Compound, Space group, System, Theory, Remark, Vacuum work function [eV], lab value
intermetallic Na3Bi, Fm-3m, "(1 1 0) surface plane, 10.7 Å film", DFT (PBE), -, 3.5, -
alpha-Zr, P63/mmc, "(10-10) surface plane, 13.8 Å film", RPBE, -, 3.7, Zr (P63/mmc): work function = 4.05 eV (photoelectric measurement)
intermetallic NbW2Mo, Imm2, "(0 1 0) surface plane, 6.8 Å film", DFT (PBE), -, 4.7, -
chromium niobium selenide CrNbSe4, P2/m, "isolated sheet, 1 layer", rev-vdW-DF2, -, 5.3, -
NbMoS2Se2, Pm, "sheet, 1 layer", DFT-LDA, -, 5.9, -
AgAl, R-3m, "(11-20) surface, 10.4 Å film", r²SCAN+SOC, -, 4.3, -
hafnium palladium silicide HfPdSi, Pnma, "(0 0 1) surface plane, 7.6 Å film", DFT (PBE), -, 3.9, -
Ag, Fm-3m, "(1 1 1) surface plane, 9.6 Å film", DFT (PBE), -, 4.5, "work function = 4.72 eV (fcc, (111) face, photoelectric measurement)"
rock-salt TaC, Fm-3m, "(110) surface, 6.3 Å film", vdW-DF-C09, -, 4.1, "TaC (Fm-3m): work function = 3.7 eV (in vacuum, approximate)"
rock-salt ZrN, Fm-3m, "(110) surface, 6.4 Å film", DFT-LDA, -, 3.4, ZrN (Fm-3m): work function = 3.9 eV
HfSeTe, P3m1, "isolated sheet, 2 layers", PBE+D3(BJ), doubtful, 4.9, -
niobium tungsten boride NbWB2, Amm2, "(0 1 0) surface plane, 6.4 Å film", DFT (PBE), -, 4.4, -
titanium vanadium cobalt silicide TiVCo2Si2, P21/m, "(0 1 0) surface plane, 3.6 Å film", DFT-LDA, -, 4.8, -
η-MgZn2, -, "(10-10) surface plane, 4.5 Å film", DFT (PBEsol), doubtful, 3.8, -
hexagonal TaSi2, -, "(0001) surface plane, 6.6 Å film", vdW-DF-cx, -, 4.4, TaSi2 (P6222): work function = 4.71 eV (298 K)
Nb2CN, P3m1, "(11-20) surface plane, 5.0 Å film", vdW-DF-C09, -, 3.9, -
WC-type NbN, -, "(11-20) surface plane, 8.8 Å film", DFT (PBEsol), -, 4.1, NbN (phase not stated): work function = 3.92 eV
Ta2W2Mo, Fmm2, "(010) surface, 6.8 Å film", r2SCAN meta-GGA, -, 4.9, -
Si2CGe, Pmn21, "(1 0 0) surface plane, 5.2 Å film", DFT-LDA, -, 5.0, -
intermetallic Mn2ZnAl, P4/mmm, "(1 1 0) surface plane, 5.7 Å film", DFT (PBE), -, 4.0, -
magnesium nickel oxide MgNiO2, R-3m, "(11-20) surface plane, 6.0 Å film", DFT (PBEsol), -, 4.1, -
Hf3Ge2, P4/mbm, "(100) surface, 7.1 Å film", DFT (PBE), -, 4.0, -
scandium niobium carbide ScNbC2, R-3m, "(11-20) surface plane, 6.4 Å film", DFT (PBEsol), -, 3.4, -
intermetallic LiZn, -, "(111) thin film, about 14 Å thick, with Mg for the outermost Li", DFT (PBE), -, 3.1, -
Hf2Zr2Te4Se3S, -, isolated sheet, DFT (PBE), -, 5.0, -
eta-AuSn4, Ccce, "(001) surface, 6.6 Å film", DFT (PBE), -, 4.0, -
palladium platinum germanide Pd2Pt4Ge3, Amm2, "(0 1 0) surface plane, 5.8 Å film", DFT (PBE), -, 4.7, -
Cs2GeCS, P-6m2, "(11-20) surface plane, 7.1 Å film", DFT (PBEsol), -, 3.6, -
ZrSeTe, P3m1, "isolated sheet, 1 layer", DFT-LDA, -, 5.1, -
HfTiS2Se2, -, "Br on the S site (Br_{S}) in a sheet, under -1.6% of biaxial strain in its plane, 25% Br", DFT-LDA, doubtful, 5.3, -
intermetallic NiZnInBi, P3m1, "(11-20) surface plane, 4.3 Å film", DFT (PBEsol), -, 4.2, -
HfTiSi4, F222, "(110) surface, 6.4 Å film", DFT (PBE), -, 4.0, -